Simulation summary

Q: What does DFT (LDA) give for Nb₈C₅N in Cmmm, #65?
A: The volume is 12.1 A^3/atom.

Task: estimate the Stillinger-Weber (force field) result for CdZnSeTe in R3m, #160 (+1.5% [11̄00] uniaxial strain).
Answer: minimum optical phonon frequency ω_min at the Γ point (imaginary modes negative) 68.53 cm^-1

Task: estimate the DFT (LDA) result for NiTi in P4/mmm, #123.
Answer: formation energy -0.38 eV/atom
As measured, NiTi (B2, Pm-3m) has a formation enthalpy of -67 kJ/mol.

Q: What does DFT-r2SCAN give for Ba₂FeWO₆ double perovskite in Fm3̄m, #225?
A: The DOS within ~0.2 eV of EF is 0.206 states/eV per atom, the DOS spin polarization near EF is -100 % and the largest single-site spin moment (m_max) is 3.812 Bohr magnetons.
Experimentally, Ba2FeWO6 (I4/m) has an ordered moment of 3.49 μB (for Fe, 10 K, neutron powder diffraction).

Task: estimate the DFT-PBEsol result for CuPt-type In₀.₅Ga₀.₅P.
Answer: minimum optical phonon frequency ω_min at the Γ point (imaginary modes negative) 62.99 cm^-1

Task: estimate the SevenNet-l3i5 (machine-learned potential) result for Pt₂BC₂ in I4/mmm, #139 (remark: without LO-TO splitting).
Answer: top zone-centre optical mode 1237 cm^-1

Q: What does DFT-PBE give for Hf₂Au₃In₃ in Amm2, #38 (remark: doubtful: it includes the strain energy of another functional's geometry)?
A: The formation energy is -0.21 eV/atom.

Q: What does DFT-HSE06 give for O3-NaRhO2 in R-3m (-0.75% biaxial strain in the (0001) plane)?
A: The calculated Eg (direct) is 3.359 eV.
Experimentally, unstrained NaRhO2 (R-3m) has a band gap of 1.8 eV (298 K, UV-vis diffuse reflectance).

Q: What does PET-OMAD-S (machine-learned potential) give for ordered Zn₀.₅Cd₀.₅Se in P3m1, #156?
A: The Voigt–Reuss–Hill shear modulus is 19.74 GPa, the polycrystalline Young's modulus (Hill) is 52.92 GPa, the stiffness matrix element C11 is 79.97 GPa, the stiffness matrix element C12 is 43.47 GPa, the stiffness matrix element C13 is 37.86 GPa and the stiffness matrix element C33 is 100.9 GPa.

Q: What does HSEsol give for B1 BaSe (external pressure of 0.5 GPa)?
A: The calculated Eg (direct) is 2.944 eV.
Experimentally, BaSe (NaCl structure, Fm-3m) at ambient pressure has a smallest direct gap of 3.66 eV (2 K, at X).

Q: What does PET-OMat-S (machine-learned potential) give for Co₃IrSi₄ in R3, #146 (remark: without LO-TO splitting)?
A: The top zone-centre optical mode is 430 cm^-1.

Q: What does mBJ give for pyrophanite (MnTiO₃) in R3̄, #148?
A: The largest single-site spin moment (m_max) is 4.454 Bohr magnetons.
Experiment gives MnTiO3 (R-3) an ordered moment of 4.55 μB (trigonal, for Mn, 4.2 K).

Q: What does GW (G0W0@PBEsol) give for calcite-type NaNO₃?
A: The calculated Eg (direct) is 7.474 eV.

Task: estimate the DFT-PBEsol result for MgAl₂TiO₆ in P4/mmm, #123.
Answer: direction-averaged hole mass mh (harmonic mean) 0.684 mₑ

Task: estimate the DFT-PBEsol result for ordered Mg₀.₂₅Zn₀.₇₅O in P3m1, #156.
Answer: effective mass of electrons 0.20 mₑ

Task: estimate the DFT-PBEsol result for MnFe₂Pt₄Pd₅ in Pmmm, #47 (cell parameters taken from MnFe₂Pt₄Ni₅).
Answer: total magnetic moment per atom 1.01 Bohr magnetons per atom

Task: estimate the EAM (force field) result for PtAgCu₂ in C2/m, #12.
Answer: compression modulus 128 GPa

Q: What does DFT-PBEsol give for α-Zr ((0001) plane strained biaxially by -2.4%)?
A: The DOS within ~0.2 eV of EF is 1.058 states/eV per atom, the mean magnitude of the group velocity on the Fermi surface is 3.469 10⁵ m/s and the average of the two in-plane principal stresses (tension taken as positive) is -3.284 GPa.

Task: estimate the MACE-MPA-0 (machine-learned potential) result for Ga in Cmce, #64 (-1.6% [010] uniaxial strain).
Answer: volume 20.2 A^3/atom
Experimentally, unstrained Ga (Cmce) has a volume of 19.47 Å³/atom (diffraction).

Task: estimate the DFT-r2SCAN result for LiBiTeO₆ in Imma, #74 ((001) plane strained biaxially by +0.5%).
Answer: volume 15.5 A^3/atom

Q: What does DFT-r2SCAN give for β-MoB (external pressure of 10 GPa)?
A: The volume is 10.0 A^3/atom.
In the lab, MoB (I41/amd) at ambient pressure shows a volume of 10.23 Å³/atom (diffraction).

Task: estimate the DFT-PBEsol result for PbSiGe₂ in P3m1, #156 (external pressure of 6 GPa).
Answer: density of states at the Fermi level 0.216 states/eV per atom and mean magnitude of the group velocity on the Fermi surface 4.749 10⁵ m/s

Task: estimate the PET-OMat-S (machine-learned potential) result for InGa₂SbAs₂ in P3m1, #156.
Answer: volume 27.9 A^3/atom

Task: estimate the MACE-MPA-0 (machine-learned potential) result for RuNb₂N₃ in I4/mmm, #139 (remark: doubtful: it relaxed to a cell whose proportions differ from the given one's by over 8%).
Answer: formation energy -0.51 eV/atom